{"formula": "SnSi2Ge3", "sg": "I-4m2, No. 119", "xc": "HSE06@PBE", "calculated bandgap [eV]": 0.7}
{"formula": "Bi2FeSe4", "case": "nanosheet, ε_biax = +1.5% in plane", "xc": "HSE06", "calculated bandgap [eV]": 0.0}
{"formula": "Hf2CaO5", "sg": "Cmcm, No. 63", "case": "under biaxial strain of +1.5% in the (001) plane", "xc": "HSE06@PBE", "calculated bandgap [eV]": 6.3}
{"formula": "CoMn2O3", "sg": "Immm, No. 71", "case": "under biaxial strain of -0.8% in the (001) plane", "xc": "GGA-PBEsol", "calculated bandgap [eV]": 0.0}
{"formula": "SnGeSiN4", "sg": "P2_1/m, No. 11", "case": "under biaxial strain of -2% in the (001) plane", "xc": "HSE06@PBE", "calculated bandgap [eV]": 3.4}
{"formula": "B2S2Te", "sg": "I4_1md, No. 109", "case": "P = 3 GPa", "xc": "GGA-PBEsol", "calculated bandgap [eV]": 1.7}
{"formula": "V2LiNaO6", "sg": "C2/c, No. 15", "xc": "HSE06", "calculated bandgap [eV]": 4.7}
{"formula": "SnSe", "sg": "Cmcm, No. 63", "case": "uniaxial strain ε = -1.5% along [100]", "xc": "HSE06@PBE", "calculated bandgap [eV]": 0.7, "observed": "unstrained SnSe (Pnma): band gap 0.88 eV (polycrystal, 95% dense, UV-Vis-NIR reflectance)"}
{"formula": "VNbTiN3", "sg": "Imm2, No. 44", "case": "under biaxial strain of +3% in the (100) plane", "xc": "LDA", "calculated bandgap [eV]": 0.0}
{"formula": "CdI2", "case": "sheet", "xc": "LDA", "calculated bandgap [eV]": 2.4}
{"formula": "SnO2", "sg": "P6_3mc, No. 186", "xc": "PBE+D3(BJ)", "remark": "doubtful", "calculated bandgap [eV]": 1.6, "observed": "SnO2 (phase not stated): band gap 3.6 eV (bulk, approximate)"}
{"formula": "ordered Ga0.5Al0.5Sb", "sg": "P3m1, No. 156", "case": "under biaxial strain of -4.5% in the (11-20) plane", "xc": "PBE0", "calculated bandgap [eV]": 0.9}
{"formula": "β-CrPO4", "case": "+3% (001) biaxial strain, out-of-plane dimension fixed", "xc": "r²SCAN", "remark": "not the ground state", "calculated bandgap [eV]": 1.5}
{"formula": "Hf3SnO8", "sg": "P2/m", "case": "at 3 GPa", "xc": "HSE06", "calculated bandgap [eV]": 4.7}
{"formula": "LaP5", "sg": "P2_1/m, No. 11", "case": "under biaxial strain of +1.5% in the (001) plane", "xc": "r²SCAN", "remark": "doubtful: the gap is so narrow that the bands may be crossed or inverted", "calculated bandgap [eV]": 0.1}
{"formula": "Mo2Nb2S3Se5", "sg": "P3m1, No. 156", "xc": "r²SCAN", "calculated bandgap [eV]": 0.0}